Crystal  Space group  System  Method  Remark  Result  measured
Ba₂SrCl₆  #189  sheared by +1.5% between the [11̄00] and [0001] axes  DFT (PBEsol)  -  frequency of the lowest Γ-point optical mode (negative values denote imaginary frequencies) 54.99 cm^-1; average high-frequency dielectric constant 3.432; n∞ (orientational average) 1.853  -
YPd5Sb  P4/mmm  -  DFT (LDA)  -  volume per atom 17 Å³/atom  -
ilmenite-type ZnSiO3  R-3  -1.5% uniaxial strain along [1-100]  DFT (PBEsol)  -  volume per atom 9 Å³/atom  unstrained ZnSiO3 (C2/c): volume 11.05 Å³/atom (diffraction)
CaSnO₂S  #99  -  DFT (r2SCAN)  doubtful  hole conductivity effective mass (directional harmonic mean) 1.173 m0  -